{"formula": "zinc-blende AlAs", "sg": "F-43m", "case": "neutral Al-on-As antisite, 32-atom cell", "xc": "PBE+D3", "calculated widest gap near the Fermi level [eV]": 0.559, "calculated gap between filled and empty levels [eV]": 0.000, "experiment": "undoped AlAs (F-43m): band gap 2.16 eV"}